crystal	system	lab value	functional	volume [Å³/atom]
21R-SiC	(0001)-plane biaxial strain: -2%	unstrained SiC (P3m1): volume 10.35 Å³/atom (diffraction)	PET-MAD-S 1.6 (machine-learned potential)	10.0